tetragonal SrLa2Se2F4 (No. 139), same cell size and shape as SrLa2S2F4 / hybrid DFT (HSE06) / calculated band gap: 2.10 eV
Cd2GeSe4 (I-42m), +2.4% biaxial strain in the (001) plane / DFT (PBEsol) (remark: without LO-TO splitting) / highest optical phonon frequency at Γ: 278 1/cm
tetragonal strontium hafnate, biaxially strained by +3% in the (001) plane / rMS-RPBEl / strain energy Es: 21.32 meV atom⁻¹ / ⟨σ∥⟩ (tension positive): 8.087 GPa
tetragonal Cd4ZnS5 (No. 119) / PET-OMAD-S (machine-learned potential) / incompressibility: 63 GPa
monoclinic sodium metaborate (NaBO2) (No. 15) / MACE-MPA-0+D3(BJ) (machine-learned potential) (remark: without LO-TO splitting) / highest optical phonon frequency at Γ: 1096 1/cm
tetragonal Mn3Co4Si (No. 139) / PET-OMat-S (machine-learned potential) / formation enthalpy: -0.26 eV/atom
rhombohedral GaAl4As3Sb2 (No. 160) / PET-OMAD-S (machine-learned potential) / atomic volume: 25.2 Å³ per atom
trigonal NiAuIn2 (No. 164) / DFT (PBEsol) / single-crystal elastic constant C13: 74.81 GPa / single-crystal elastic constant C33: 201.2 GPa / single-crystal elastic constant C44: 41.14 GPa / ν (Hill average): 0.373 / longitudinal wave speed cL in a polycrystal: 3.651 km s⁻¹ / polycrystalline shear wave velocity: 1.643 km s⁻¹
B20 ruthenium monosilicide, biaxially strained by -2% in the (111) plane / PBE0 (remark: doubtful) / calculated band gap: 1.30 eV [experimental value: unstrained RuSi (P213): band gap = 0.31 eV (activated resistivity)]
orthorhombic tellurium dioxide (TeO2) (No. 43) / HSEsol / calculated lowest direct bandgap: 5.179 eV [experimental value: TeO2 (alpha-TeO2 (paratellurite), P41212): smallest direct gap = 3.79 eV (powder, diffuse reflectance spectroscopy)]
hexagonal vanadium disilicide, biaxially strained by -1% in the (11-20) plane / hybrid DFT (HSE06) / calculated band gap: 0.00 eV [experimental value: unstrained VSi2 (P6222): band gap = 0 eV (a metal, no gap)]
GeSe (R-3m) / hybrid DFT (HSE06) / calculated lowest direct bandgap: 0.403 eV [experimental value: GeSe (Pnma): smallest direct gap = 1.15 eV (single crystal, room-temperature absorption)]
MgHfZrPd (P4mm) / r²SCAN+SOC / DOS within ~0.2 eV of EF: 0.518 states/eV per atom / average Fermi velocity: 4.776 10⁵ m/s
cubic Ba4Ag (No. 221) / DFT (PBEsol) / incompressibility: 14 GPa
trigonal Co2SiGe2 (No. 164) / hybrid DFT (HSE06) / atomic volume: 12.6 Å³ per atom
hexagonal TiCd2 (No. 191) / MACE-MPA-0 (machine-learned potential) / incompressibility: 78 GPa
cubic Ti3Sn (No. 221) / HSEsol / calculated band gap: 0.00 eV
monoclinic TiNbCo2NiAl (No. 12) / vdW-DF-cx / calculated band gap: 0.00 eV
hexagonal lanthana, uniaxial [1-100] strain of +1.5% / WC / atomic volume: 16.1 Å³ per atom [experimental value: unstrained La2O3 (Ia-3): volume = 18.62 Å³/atom (diffraction)]
hexagonal TaTi2AlB8 (No. 191) / hybrid DFT (HSE06) (remark: doubtful: it includes the strain energy of another functional's geometry) / formation enthalpy: -0.77 eV/atom
CaMgAsCl (R-3m), at 1.5 GPa / DFT-LDA (remark: doubtful: it relaxed to a cell whose proportions differ from the given one's by over 8%) / lowest Γ-point phonon frequency excluding acoustic modes (imaginary reported as negative): 89.33 1/cm
tetragonal Ca3AlN3 (No. 123) / WC / atomic volume: 15.9 Å³ per atom
triclinic Hg6S2TeSe3 (No. 1) / DFT (r2SCAN) / mean separation ⟨d⟩ between tellurium and its 4 closest neighbors: 2.809 Å
cubic LaYInZn (No. 216) / hybrid DFT (HSE06) / incompressibility: 55 GPa
monoclinic In2GaAlAs4 (No. 8) / PET-OMAD-S (machine-learned potential) / formation enthalpy: -0.26 eV/atom
cubic Mg7In (No. 225) / hybrid DFT (HSE06) / formation enthalpy: -0.04 eV/atom
orthorhombic Al2PSb (No. 26), at 4 GPa / DFT-LDA / calculated band gap: 0.78 eV
ottemannite tin sesquisulfide, biaxially strained by -1% in the (001) plane / r²SCAN+rVV10 / lowest Γ-point phonon frequency excluding acoustic modes (imaginary reported as negative): 34.09 1/cm
tetragonal Na2SrAsF (No. 123) / DFT (PBEsol) (remark: doubtful) / average high-frequency dielectric constant: 10.38 / n_avg (long-wavelength limit, mean over directions): 3.222
tetragonal CaZr2Ir2 (No. 139), biaxially strained by +1.5% in the (001) plane / DFT (PBEsol) (remark: without LO-TO splitting) / highest optical phonon frequency at Γ: 233 1/cm
monoclinic GaAl3As3Sb (No. 8), -1.5% equibiaxial strain in (100), other strain components zero / DFT (r2SCAN) (remark: without LO-TO splitting) / highest optical phonon frequency at Γ: 372 1/cm
rhombohedral Zn2HfTiO6 (No. 146) / DFT (r2SCAN) / formation enthalpy: -2.74 eV/atom